crystal & symmetry & case & theory & theoretical VBM–CBM gap [eV] & experiment \\
\hline
TlOCl & Pmmn, No. 59 & - & evGW@r2SCAN & 1.92 & - \\
HfSeH2 & R-3m, No. 166 & - & HSE06+D3 & 1.28 & - \\
TiMo3C2N2 & I4/mmm, No. 139 & - & HSE12s & 0.00 & - \\
PbHg3S4 & I-42m & - & GGA-PBEsol & 0.99 & - \\
3R-TaSe2 & - & sheared by +3% between the [1-100] and [11-20] axes & HSEsol & 0.00 & unstrained TaSe2 (R3m): band gap = 0 eV (a metal, no gap) \\
BePb2S3 & Immm, No. 71 & - & HSE & 0.00 & - \\
ordered Ba3Sn0.5Ge1.5Pb & C2, No. 5 & - & LDA & 0.00 & - \\
La2InSi & Amm2 & - & HSE & 0.00 & - \\
Heusler HfRu2Sn & Fm-3m, No. 225 & - & LDA (VWN) & 0.00 & - \\
ZnAlPSe & R3m & - & HSE & 2.93 & - \\
ZrS & P4/nmm, No. 129 & under biaxial strain of -1.6% in the (110) plane & HSE & 0.00 & unstrained ZrS (NaCl type, Fm-3m): band gap = 0 eV (a metal, no gap) \\
LaSbAs2O8 & I-4 & - & BEEF-vdW & 2.83 & - \\